DFT results

## ordered Ge0.375Si0.625 (P2/m)
optB88-vdW results
theoretical maximum gap around the Fermi energy: 0.484 eV
theoretical gap between the highest occupied and lowest unoccupied levels: 0.484 eV

## ordered In0.5Ga0.5N (P-4m2), neutral indium-on-gallium antisite, 32-atom supercell
hybrid DFT (HSE06) results
theoretical maximum gap around the Fermi energy: 1.328 eV
theoretical gap between the highest occupied and lowest unoccupied levels: 1.328 eV
experiment: In0.5Ga0.5N (alloy, wurtzite, P63mc): band gap 1.75 eV (film, 295 K, optical absorption)

## calcium scandium oxide (CaSc2O4) (Cmcm), calcium-site cadmium, 1 in every 6 substituted
HISS results
theoretical maximum gap around the Fermi energy: 5.441 eV
theoretical gap between the highest occupied and lowest unoccupied levels: 5.441 eV

## SnPt2S2Se4 (Cm), neutral Se vacancy (site 1 of 4), 36-atom cell
HSE06+D3(BJ) results
remark: doubtful
theoretical maximum gap around the Fermi energy: 0.720 eV

## GaIn2N3 (C222_1), neutral gallium self-interstitial, 24-atom supercell
hybrid DFT (HSE06) results
theoretical maximum gap around the Fermi energy: 0.456 eV
theoretical gap between the highest occupied and lowest unoccupied levels: 0.000 eV

## Mg2HgTe3 (Cc)
hybrid DFT (HSE06) results
theoretical maximum gap around the Fermi energy: 2.019 eV
theoretical gap between the highest occupied and lowest unoccupied levels: 2.019 eV

## InScYN3 (P2/m), nitrogen-site oxygen (next to 3 In, 1 Sc and 2 Y), 1 in every 12 substituted
hybrid DFT (HSE06) results
theoretical maximum gap around the Fermi energy: 2.048 eV
theoretical gap between the highest occupied and lowest unoccupied levels: 0.000 eV

## NBT (NaBiTi2O6) (P4mm)
DFT (PBEsol) results
theoretical maximum gap around the Fermi energy: 2.370 eV
theoretical gap between the highest occupied and lowest unoccupied levels: 2.370 eV
experiment: NaBiTi2O6 (alloy, R3c): band gap 3.26 eV (diffuse reflectance)

## Pb7F12Cl2 (P-6), neutral lead vacancy (next to 7 F), 42-atom supercell
hybrid DFT (HSE06) results
theoretical maximum gap around the Fermi energy: 2.782 eV
theoretical gap between the highest occupied and lowest unoccupied levels: 2.782 eV

## Hf2PbBaO6 (Amm2), lead-site gallium, 1 in every 4 substituted
DFT (PBEsol) results
remark: doubtful
theoretical maximum gap around the Fermi energy: 1.586 eV

## SnHfO4 (I-4m2), hafnium-site niobium, 1 in every 5 substituted
LAK results
theoretical maximum gap around the Fermi energy: 3.796 eV
theoretical gap between the highest occupied and lowest unoccupied levels: 0.000 eV

## NaPS3 (P2_1/m)
r²SCAN+rVV10 results
theoretical maximum gap around the Fermi energy: 2.322 eV
theoretical gap between the highest occupied and lowest unoccupied levels: 2.322 eV

## ZnNiLa2O6 (C2/m), neutral hydrogen interstitial, 40-atom supercell
hybrid DFT (HSE06) results
remark: doubtful
theoretical maximum gap around the Fermi energy: 1.422 eV

## Sc2S3 (Fddd), Sn substituting for S (site 1 of 2), 1 in 24
hybrid DFT (HSE06) results
theoretical maximum gap around the Fermi energy: 0.891 eV
theoretical gap between the highest occupied and lowest unoccupied levels: 0.463 eV
total spin magnetic moment of the cell: 2 Bohr magnetons
maximum atom-resolved spin moment: 0.543 Bohr magnetons
experiment: undoped Sc2S3 (Fddd): band gap 2.8 eV

## CdHg2ZnS4 (I-42m), Cl substituting for S, 1 in 16
r²SCAN+D3(BJ)-ATM results
theoretical maximum gap around the Fermi energy: 0.773 eV
theoretical gap between the highest occupied and lowest unoccupied levels: 0.000 eV

## Ga4P3As (Pm), Si substituting for Ga (site 1 of 4), 1 in 16
r²SCAN+rVV10 results
theoretical maximum gap around the Fermi energy: 0.560 eV
theoretical gap between the highest occupied and lowest unoccupied levels: 0.000 eV
experiment: GaP0.75As0.25 (alloy, F-43m): band gap 2.12 eV (300 K, indirect, single-crystal epitaxial film, optical measurement)

## MnAg2F6 (C2/m), silver-site lead, 1 in every 6 substituted
hybrid DFT (HSE06) results
remark: doubtful
theoretical maximum gap around the Fermi energy: 2.417 eV

## melilite-type MnSr2Ge2O7, neutral oxygen vacancy (site 1 of 3), 48-atom supercell
DD-PBE0 results
theoretical maximum gap around the Fermi energy: 4.802 eV
theoretical gap between the highest occupied and lowest unoccupied levels: 4.802 eV
total spin magnetic moment of the cell: 20 Bohr magnetons
maximum atom-resolved spin moment: 4.285 Bohr magnetons
experiment: undoped MnSr2Ge2O7 (P-421m): band gap 3.5 eV (powder, diffuse reflectance)

## rock-salt rubidium bromide (Fm-3m), bromine-site sulfur, 1 in every 16 substituted
vdW-DF-cx results
theoretical maximum gap around the Fermi energy: 3.654 eV
experiment: undoped RbBr (Fm-3m): band gap 7.7 eV (single crystal)

## β-dialuminium titanium pentaoxide (Cmcm), oxygen-site sulfur (next to 2 Al and 1 Ti), 1 in every 30 substituted
hybrid DFT (HSE06) results
theoretical maximum gap around the Fermi energy: 3.859 eV
theoretical gap between the highest occupied and lowest unoccupied levels: 3.859 eV

## AuKTe2 (P4/mbm)
GW (G0W0@r²SCAN) results
theoretical maximum gap around the Fermi energy: 1.695 eV
theoretical gap between the highest occupied and lowest unoccupied levels: 1.695 eV

## Y2CaSe4 (P2/m), selenium-site phosphorus (5-fold site), 1 in every 16 substituted
rMS-RPBEl results
theoretical maximum gap around the Fermi energy: 1.212 eV
theoretical gap between the highest occupied and lowest unoccupied levels: 0.185 eV

## Sr2ZrTiO6 (C2/m), neutral O vacancy (4-fold site), 30-atom cell
DFT (PBEsol) results
remark: doubtful: the moment doesn't fit the electron count, so bands are partly filled on this k-mesh
theoretical maximum gap around the Fermi energy: 2.304 eV
theoretical gap between the highest occupied and lowest unoccupied levels: 0.000 eV

## Al2GaSc4N7 (Cm), neutral nitrogen vacancy (site 3 of 7), 28-atom supercell
r²SCAN+rVV10 results
theoretical maximum gap around the Fermi energy: 0.237 eV
theoretical gap between the highest occupied and lowest unoccupied levels: 0.000 eV

## InGaAl2Sb4 (Amm2), neutral Ga-on-Al antisite (site 2 of 2), 32-atom cell
hybrid DFT (HSE06) results
theoretical maximum gap around the Fermi energy: 1.053 eV
theoretical gap between the highest occupied and lowest unoccupied levels: 1.053 eV

## CdCaRb2F6 (Fm-3m), cadmium-site mercury, 1 in every 4 substituted
DD-RSH-CAM results
theoretical maximum gap around the Fermi energy: 9.976 eV
theoretical gap between the highest occupied and lowest unoccupied levels: 9.976 eV

## ordered Mg0.75Hg0.25Te (P-43m), tellurium-site bismuth, 1 in every 16 substituted
DFT (LDA) results
theoretical maximum gap around the Fermi energy: 0.763 eV
theoretical gap between the highest occupied and lowest unoccupied levels: 0.000 eV

## cristobalite-like germanium(IV) selenide (I-42d), germanium-site tantalum, 1 in every 10 substituted
hybrid DFT (HSE06) results
theoretical maximum gap around the Fermi energy: 0.929 eV
theoretical gap between the highest occupied and lowest unoccupied levels: 0.785 eV
total spin magnetic moment of the cell: 1 Bohr magnetons
maximum atom-resolved spin moment: 0.528 Bohr magnetons
experiment: undoped GeSe2 (amorphous): optical gap 2.24 eV (298 K, approximate)

## MoW3Se5Te3 (P1), neutral selenium vacancy (site 2 of 5), 24-atom supercell
DFT (LDA) results
theoretical maximum gap around the Fermi energy: 0.357 eV
theoretical gap between the highest occupied and lowest unoccupied levels: 0.357 eV

## ScSbTe3 (Pnma), Y substituting for Sc, 12.5% Y
DD-RSH-CAM results
remark: doubtful: differences from other cells or methods may come from unequal k-meshes, smearings or other settings
theoretical maximum gap around the Fermi energy: 1.189 eV
theoretical gap between the highest occupied and lowest unoccupied levels: 1.189 eV

## ZnCu2SiSe2Te2 (C2)
hybrid DFT (HSE06) results
theoretical maximum gap around the Fermi energy: 1.360 eV
theoretical gap between the highest occupied and lowest unoccupied levels: 1.360 eV

## Al2Ir2Fe2TiZr (P-4m2)
r²SCAN+rVV10 results
theoretical maximum gap around the Fermi energy: 0.561 eV
theoretical gap between the highest occupied and lowest unoccupied levels: 0.561 eV